zircon-type BNbO₄; PET-OMAD-S (machine-learned potential); volume per atom: 9 Å^3/atom [lab value: volume 8.81 Å³/atom (diffraction)]
ordered Mg₀.₅Cd₀.₅GeAs₂ in I4̄, tetragonal; vdW-DF2; volume per atom: 28 Å^3/atom